DFT results

Q: What does PET-MAD-S 1.6 (machine-learned potential) give for Pt2Ta (Immm, #71)?
A: The bulk modulus is 219 GPa.

Q: What does PBEsol+D3(BJ) give for Ag4Zn2InGa (Cmmm)?
A: The density of states within about 0.2 eV of the Fermi level is 0.265 states/eV per atom.

Task: estimate the LDA result for NbRu2Al (Fm-3m) (+1.5% biaxial strain in the (001) plane).
Answer: volume 14 Å³/atom
In experiments on unstrained NbRu2Al (Fm-3m), the volume is 14.43 Å³/atom (diffraction).

Task: estimate the r2SCAN result for AlTa8 (I4/mmm, #139) (under biaxial strain of -0.5% in the (001) plane).
Answer: density of states within about 0.2 eV of the Fermi level 0.934 states/eV per atom, energy relative to the unstrained cell 0.493 meV/atom and mean in-plane stress, positive in tension -1.089 GPa